First-principles data

formula; symmetry; system; method; volume [Å³/atom]; experiment
2H-tungsten disulphide; P63/mmc, #194; at 4.5 GPa; DFT (LDA); 16.1; WS2 (P63/mmc) at ambient pressure: volume = 17.68 Å³/atom (diffraction)
InAl2As2Sb; Imm2; -; N12; 26.0; -
Ti5Ga; Cmmm; +3% uniaxial strain along [001]; DFT-PBEsol; 16.1; -
In5Al2AsSb6; R3m, #160; -; PET-OMAD-S (machine-learned potential); 32.0; -
O1-NiO2; P-3m1; -; HSE06+D3; 10.1; -
ScInSe2; P63/mmc, #194; (0001) plane strained biaxially by -1%; r2SCAN-L; 25.1; -
VB4; C2/m, #12; -; GAM; 7.5; -
Ti4RuPd; P4/mmm, #123; -; BEEF-vdW; 15.8; -
NiMgGa; Amm2; -; DFT-HSE06; 16.3; -
Mg3CaO4; Pmmm; -; DFT (LDA); 10.1; -
FeIr3; P4/mmm; +1.5% biaxial strain in the (001) plane; PET-OMat-S (machine-learned potential); 14.1; -
Ga4AsBi3; R3m, #160; -; DFT-PBEsol; 29.4; -
Ag2ZnSiO4; Pc; -; r2SCAN+D3(BJ)-ATM; 12.9; volume = 12.98 Å³/atom (diffraction)
Hf3ZrS2; P-3m1; -; optPBE-vdW; 19.8; -
Rb2Au2SeS; Amm2, #38; -; PET-OMat-S (machine-learned potential); 34.3; -
B3N2As; I-4m2, #119; -; PET-MAD-S 1.6 (machine-learned potential); 8.0; -